DFT results

A substitutional Zr impurity at the Ti site (Zr_Ti) in rhombohedral sodium titanium molybdenum oxide (Na2TiMoO6) (R3) (on 1 of 4 sublattice sites) was studied in GGA-PBEsol, where its lattice parameter a equals 5.419 Å, its c equals 13.47 Å, its avg. dopant–NN distance (3 neighbors) equals 2.026 Å and its change in cell volume per atom equals 2.043 %.
Within r²SCAN, the ordered Sn<sub>0.25</sub>Si<sub>0.75</sub> (010) surface (Fmm2) (slab thickness 14.5 Å, H-passivated) is found to have a computed minimum direct band gap of 0.848 eV.
A 2D slab of MgIn<sub>2</sub>Se<sub>4</sub> (R-3m) (layer number N = 1) was studied in PBE+D3(BJ), where its hole conductivity effective mass (directional harmonic mean) equals 1.004 m0.
Within GGA-PBEsol, the (010) surface of Li2CuO2 (Immm) (7.4 Å film) is found to have an average nearest-neighbor distance ⟨d<sub>NN</sub>⟩ of 1.906 Å, a slab thickness d between the centres of the outermost atoms of 5.593 Å and a minimum atomic pair distance r<sub>min</sub> of 1.872 Å.
the Hf<sub>2</sub>RuNi (110) surface (P4/mmm) (film thickness 4.5 Å) was studied in GGA-PBE, where its average nearest-neighbor distance ⟨d<sub>NN</sub>⟩ equals 2.561 Å, its slab thickness d between the centres of the outermost atoms equals 2.259 Å and its minimum atomic pair distance r<sub>min</sub> equals 2.543 Å.
the MgCu<sub>2</sub>SnSe<sub>4</sub> (100) surface (C2/m) (film thickness 12.6 Å) was studied in GGA-PBE, where its average nearest-neighbor distance ⟨d<sub>NN</sub>⟩ equals 2.517 Å, its slab thickness d between the centres of the outermost atoms equals 9.988 Å and its minimum atomic pair distance r<sub>min</sub> equals 2.334 Å.
the LiCdO<sub>2</sub> (11-20) surface (R-3m) (film thickness 4.8 Å) was studied in vdW-DF-C09, where its work function Φ equals 5.28 eV.
Within HSE06@PBE, the anatase-type ZrO<sub>2</sub> (110) surface (I4<sub>1</sub>/amd) (film thickness 4.2 Å) is found to have a computed minimum direct band gap of 4.725 eV. Experimentally, bulk ZrO2 (monoclinic, P21/c) has a smallest direct gap of 5.3 eV (electron energy loss spectroscopy).
Within GGA-PBEsol, In6Ga4Al2As9N3 (P3m1) is found to have an atomic volume of 22.2 Å³/atom.
C substituting for N in TiMoN (C2/c) (1 in 10) was studied in GGA-PBEsol, where its lattice parameter a equals 5.927 Å, its lattice parameter b equals 8.118 Å, its c equals 4.141 Å, its avg. dopant–NN distance (6 neighbors) equals 2.081 Å and its change in cell volume per atom equals 0.790 %.
The (110) surface plane of gray tin (Sn) (slab thickness 4.7 Å, H-passivated) was studied in MACE-MPA-0 (machine-learned potential), where its surface energy referenced to the bulk and molecular H<sub>2</sub> equals 0.378 J/m2.
The (001) surface of Li2MnCoAs2 (P-4m2) (18.7 Å film) was studied in GGA-PBE (remark: doubtful), where its average nearest-neighbor distance ⟨d<sub>NN</sub>⟩ equals 2.503 Å, its slab thickness d between the centres of the outermost atoms equals 16.48 Å and its minimum atomic pair distance r<sub>min</sub> equals 2.395 Å.